Computed values

crystal; space group; case; method; result; measured
TiNbC2; P4/mmm; -; PET-OMAD-S (machine-learned potential); compression modulus 256 GPa; -
ZrB2; P6/mmm; on the lattice of TaB2; GGA-PBE; ρλ along the c-axis 25.27 10⁻¹⁶ Ω m²; -
Au; Fm-3m; +3% biaxial strain in the (110) plane, other dimensions held; PBE+SOC; calculated energy gap 0.00 eV; unstrained Au (Fm-3m): band gap = 0 eV (a metal, no gap)
hexagonal MoP (molybdenum phosphide); P-6m2; +4.5% isotropic strain within the (10-10) plane; r²SCAN; lowest optical-branch frequency at the BZ center (negative for an imaginary mode) 341.1 1/cm; -